Ba2O6TiZr (P4/mmm), on the lattice of Ba2HfZrO6 by HSE06 hybrid DFT → theoretical energy gap 3.12 eV; vs expt.: unstrained Ba2O6TiZr (alloy, Pm-3m): band gap 3.3 eV (diffuse reflectance)
GeNi8Si3 (Pm) by RPBE → theoretical energy gap 0.00 eV
CaCl2 (R-3m), on the lattice of CdCl2 by HSE06@PBE → theoretical energy gap 6.67 eV; vs expt.: unstrained CaCl2 (Pnnm): band gap 10.5 eV (single crystal, XPS and quantum yield)
AlBBaF2O3 (P-62c) by optB88-vdW → theoretical energy gap 6.50 eV; vs expt.: optical gap 7.52 eV (UV absorption edge)
MnPt6Si (P4/mmm) by RPBE (remark: not the ground state) → theoretical energy gap 0.00 eV
rock-salt AlN, -4.5% biaxial strain in the (110) plane, other dimensions held by GW (G₀W₀@PBE) → theoretical energy gap 5.56 eV; vs expt.: unstrained AlN (adamantine, P63mc): band gap 6.2 eV (300 K)
MnO6Ti2Zn (R3), +1.5% shear strain between [1-100] and [11-20] by DFT (PBE) → theoretical energy gap 1.10 eV
InP, +1% biaxial strain in the (001) plane, other dimensions held by HSE06@PBE → theoretical energy gap 0.95 eV; vs expt.: unstrained InP (sphalerite, F-43m): band gap 1.35 eV (at Γ)
CdCl3Cs (Pm-3m), on the lattice of CsCdBr3 by HSE06 hybrid DFT → theoretical energy gap 2.75 eV; vs expt.: unstrained CdCl3Cs (P63/mmc): optical gap 4.75 eV (optical absorption)
MnHgS2 (P3m1) by DFT (PBEsol) (remark: not the ground state) → theoretical energy gap 0.00 eV
AlVO4 (P-421m) by GW (G₀W₀@PBEsol) → theoretical energy gap 2.12 eV
Al6OZr10 (P-31m), -2.4% biaxial strain in the (11-20) plane by DFT (PBE) → theoretical energy gap 0.00 eV
AlAs5GaIn4P (Cm) by PBEsol+D3(BJ) → theoretical energy gap 0.34 eV
KLaO6Zr2 (I-42m), +1.5% biaxial strain in the (100) plane by DFT (PBEsol) → theoretical energy gap 3.66 eV
Ag5O6Pb2 (P-31m), +2.25% shear strain between [0001] and [11-20] by DFT (PBE) → theoretical energy gap 0.00 eV; vs expt.: unstrained Ag5O6Pb2 (P-31m): band gap 0 eV (a metal, no gap)
CaHfO6Sc2 (R3) by DFT (PBEsol) → theoretical energy gap 4.44 eV
ScGaN2 (R-3m), on the lattice of ScAlN2 by vdW-DF-cx → theoretical energy gap 0.77 eV
S3SeSn2 (P3m1), at 0.5 GPa by HSE06@PBE → theoretical energy gap 1.23 eV
BrCl3Rb4 (Pmmm), on the lattice of Cs4Cl3Br by HSE06@PBE → theoretical energy gap 5.45 eV
HfO8V3 (C2/m), on the lattice of HfNb3O8 by DFT (PBEsol) → theoretical energy gap 0.00 eV
SnSTe (P63mc), on the lattice of WSTe by DFT-LDA → theoretical energy gap 0.00 eV
HfS2Se2Sn (P3m1), +2% biaxial strain in the (0001) plane, other dimensions held by GW (G₀W₀@PBE) → theoretical energy gap 0.97 eV
chalcopyrite MgP2Si, +1.5% biaxial strain in the (001) plane by DFT-LDA → theoretical energy gap 1.12 eV; vs expt.: unstrained MgP2Si (chalcopyrite, I-42d): band gap 2.34 eV (UV-vis-NIR transmittance)
As2GaIn (P3m1) by r2SCAN0 → theoretical energy gap 0.98 eV; vs expt.: Ga0.5In0.5As (alloy, F-43m): band gap 0.81 eV